DFT results

Q: What does r2SCANh give for Cs4Ge(P2Se6)2 (space group Pca21)?
A: The volume is 34.2 Å³ per atom.
Measurements on it find a volume of 32.01 Å³/atom (293 K, diffraction).

Task: estimate the r2SCAN+U result for perovskite YTiO3.
Answer: volume 11.6 Å³ per atom
As measured, it has a volume of 11.55 Å³/atom (293 K, diffraction).